## Ni2CoWSi8 [No. 99]
GFN1-xTB (tight binding) results
remark: doubtful: it relaxed to a cell whose proportions differ from the given one's by over 8%
cell volume per atom: 15.6 Å³ per atom

## rock-salt ZrC [No. 225], biaxially strained by +2.4% in the (110) plane
PET-MAD-S 1.6 (machine-learned potential) results
cell volume per atom: 13.6 Å³ per atom
lab value: unstrained ZrC (Fm-3m): volume = 12.98 Å³/atom (298 K, diffraction)